DFT results

With DFT (PBEsol), we obtain for NiSr$_3$Sb$_2$O$_9$ [P-3m1] a volume of 12.6 Å³ per atom.

Calculations on SNF$_3$ [Pnma] with v2-sregTM (remark: doubtful) yield a hole mass (harmonic mean over directions) of 3.478 m_e.

Calculations on Sc$_6$AsN$_5$ [P31m] (biaxially strained by +0.5% in the (0001) plane) with DFT (PBEsol) yield a computed smallest direct gap of 1.753 eV.

Calculations on Zr3CuAs [Cmcm] with DFT (r2SCAN) (remark: doubtful: it relaxed to a cell whose proportions differ from the given one's by over 8%; without LO-TO splitting) yield a top optical phonon of 311 cm⁻¹.

Calculations on Ba$_5$Mg$_6$ intermetallic [P-6m2] with TPSS yield a density of states within about 0.4 eV of the Fermi level of 1.056 states/eV per atom.

Calculations on titanium palladium germanide (TiPdGe) [P-6m2] with DFT (PBEsol) yield a density of states within about 0.2 eV of the Fermi level of 0.584 states/eV per atom, a shear modulus (Hill average) of 65.53 GPa, a Young's modulus (Hill average) of 173.5 GPa, an elastic constant C11 of 291.4 GPa, an elastic constant C12 of 169.5 GPa and an elastic constant C13 of 92.66 GPa.

With DFT (PBEsol), we obtain for palladium platinum boride (Pd$_2$PtB$_2$) [C2] an energy of formation of -0.22 eV per atom.

Calculations on Ti2SnN [P63/mmc] with DFT (PBEsol) yield a density of states within about 0.2 eV of the Fermi level of 0.729 states/eV per atom.

With DFT (PBEsol), we obtain for cadmium sulfide (CdS) [P4$_2$/mnm] a shear modulus (Hill average) of 10.46 GPa, a Young's modulus (Hill average) of 29.53 GPa, an elastic constant C11 of 58.12 GPa, an elastic constant C12 of 52.02 GPa and an elastic constant C13 of 49.72 GPa. Experiment gives CdS (P63mc) a Young's modulus of 42 GPa. Experiment gives CdS (hexagonal, P63mc) a shear modulus of 15 GPa (293 K, polycrystal average from single-crystal data).

With hybrid DFT (HSE06), we obtain for barium zinc oxide (Ba$_2$ZnO$_3$) [Immm] (uniaxially strained by -1% along [100]) a lattice constant a of 3.686 Å, a lattice constant b of 4.283 Å, a lattice constant c of 13.26 Å, a density of 6.155 g/cm³, a mean distance to the nearest neighbour of 2.237 Å and a shortest distance from Ba to its first shell of neighbours of 2.686 Å.

With DFT (PBEsol), we obtain for Al (pressure: 5 GPa) a volume of 15.3 Å³ per atom. Experimentally, Al (Fm-3m) at ambient pressure has a volume of 16.60 Å³/atom (diffraction).

With BEEF-vdW, we obtain for ZnCdLa$_2$Sb$_2$O$_2$ [P-4m2] an elastic constant C33 of 66.37 GPa, an elastic constant C44 of 12.56 GPa, a Poisson's ratio (Hill average) of 0.314, a longitudinal speed of sound in a polycrystal of 3.574 km/s, a transverse speed of sound in a polycrystal of 1.861 km/s and an elastic Debye temperature of 217.9 K.

Calculations on Cu2In3Au2 [C2/m] with DFT (PBEsol) yield a bulk modulus of 102 GPa.

Calculations on CdCN$_2$ [R-3m] (ε$_{biax}$ = -2.4% in the (0001) plane, all other strains zero) with DFT (PBEsol) yield a mean electron mass of 0.72 electron masses.

With DFT (LDA), we obtain for lanthanum iridium iron boride (LaIrFeB$_2$) [I-4m2] a density of states within about 0.2 eV of the Fermi level of 0.451 states/eV per atom.

Calculations on thallium tin chloride (Tl$_2$SnCl$_6$) [Fm-3m] with WC (remark: doubtful: it includes the strain energy of another functional's geometry) yield an energy of formation of -1.03 eV per atom.